Calculated properties

germanium ditelluride (GeTe2) in #60, strained +2.25% in shear between [100] and [001] / vdW-DF3-opt2 / energy relative to the unstrained cell: 1.116 meV/atom / shear stress: 0.502 GPa
Y4Co2Pt2BC in #139 / DFT-PBEsol / volume: 17.5 Å³ per atom
HfGaAl2 in I4/mmm / DFT (r2SCAN) / resistivity times mean free path, ρλ (in the basal plane): 14.39 10⁻¹⁶ Ω m² / resistivity times mean free path, ρλ (along c): 17.02 10⁻¹⁶ Ω m²
double perovskite Sr2AlTaO6 in Fm-3m / GAM / lowest optical phonon at the zone centre (negative if imaginary): 37.35 cm⁻¹
GeSi5C5Sn in #156, 20 GPa / DFT-PBEsol / density of states within about 0.4 eV of the Fermi level: 0.131 states/eV per atom
YZn2Ga2 in #139, 3 GPa / AM05 / density of states within about 0.2 eV of the Fermi level: 0.233 states/eV per atom
TaVIr2 in #119 / hybrid DFT (HSE06) / lowest optical phonon at the zone centre (negative if imaginary): 115.4 cm⁻¹
platinum(IV) selenide (PtSe2) in #166 / r2SCAN+D3(BJ) / lowest optical phonon at the zone centre (negative if imaginary): 178.1 cm⁻¹
Na2AsPS4 in #1, [001] axis strained uniaxially by +1% / r2SCAN0 / calculated band gap: 3.17 eV
Sc3In2AlN6 in P-3m1 / DFT (r2SCAN) / hole mass (harmonic mean over directions): 0.653 m_e
CdZn3SeTe3 in #160 / hybrid DFT (HSE06) / calculated band gap: 1.81 eV
Ti3Ta2NbMo3Al3 in Cmm2 / DFT (r2SCAN) / volume: 16.4 Å³ per atom
Ba3GeN in #221 / DFT-PBEsol / formation energy: -0.46 eV per atom
NiCdGa in #38 / DFT (LDA) / density of states within about 0.2 eV of the Fermi level: 0.422 states/eV per atom
tricalcium diarsenide (Ca3As2) in #164 / hybrid DFT (HSE06) (remark: doubtful: it relaxed to a cell whose proportions differ from the given one's by over 8%) / calculated smallest direct gap: 2.097 eV
Ag2ZnSiTe4 in #82 / PET-OMat-S (machine-learned potential) / lowest optical phonon at the zone centre (negative if imaginary): 26.82 cm⁻¹
SrCo2B2N in #139, 5 GPa / DFT (r2SCAN) / volume: 10.7 Å³ per atom
WGe2 in I4/mmm, -0.5% uniaxial strain along [110] / DFT-PBEsol / lowest optical phonon at the zone centre (negative if imaginary): 170.5 cm⁻¹
PtAu3 in #12 / DFT-PBEsol / volume: 16.5 Å³ per atom
Au3VSe4 in #215, (110)-plane biaxial strain: +1.5% / hybrid DFT (HSE06) / lowest optical phonon at the zone centre (negative if imaginary): 28.97 cm⁻¹
CdPb2Sn2Te5 in #44 / DFT (r2SCAN) / formation energy: -0.38 eV per atom
AlPt2Si2 in C2/m / r2SCAN+SOC / formation energy: -0.54 eV per atom
Rb2ZrCl2I4 in #12, (001)-plane biaxial strain: +1% / hybrid DFT (HSE06) / lattice constant a: 13.33 Å / lattice constant b: 8.357 Å / lattice constant c: 6.756 Å / density: 3.777 g/cm³ / mean distance to the nearest neighbour: 2.878 Å / shortest distance from Zr to its first shell of neighbours: 2.438 Å
tungsten monohydride (WH) in #194 / hybrid DFT (HSE06) / calculated band gap: 0.00 eV
Y4Pt3Pd in #123 / PET-OMat-S (machine-learned potential) / lowest optical phonon at the zone centre (negative if imaginary): 32.41 cm⁻¹
SrTiPt2Ga in #119, (001)-plane biaxial strain: -1.5% / PET-OMAD-S (machine-learned potential) / lowest optical phonon at the zone centre (negative if imaginary): 94.74 cm⁻¹
rock-salt strontium monosulfide / rSCAN / volume: 27.5 Å³ per atom [experiment: volume 27.27 Å³/atom (diffraction)]
Heusler MnCo2Si in #225, (110)-plane biaxial strain: +3% / DFT-PBEsol / volume: 11.2 Å³ per atom [experiment: unstrained MnCo2Si (Fm-3m): volume 11.09 Å³/atom (diffraction)]
InCdGaF6 in #149, (0001)-plane biaxial strain: +1.2% / hybrid DFT (HSE06) / calculated band gap: 3.61 eV
PtNi3 in #166, strained +1.5% in shear between [1-100] and [0001] / DFT-PBEsol / density of states within about 0.2 eV of the Fermi level: 1.588 states/eV per atom / mean Fermi velocity: 2.692 10⁵ m/s / spin polarisation near the Fermi level: -76.69 % / largest spin moment on one atom: 0.738 μB / energy relative to the unstrained cell: 0.821 meV/atom / shear stress: 1.473 GPa
Cu2SiSe3 in #44, 1 GPa / DFT (r2SCAN) (remark: without LO-TO splitting) / highest zone-center phonon frequency: 434 cm⁻¹
MgCd2Zn2Se5 in #44 / TM (remark: doubtful: it includes the strain energy of another functional's geometry) / formation energy: -0.69 eV per atom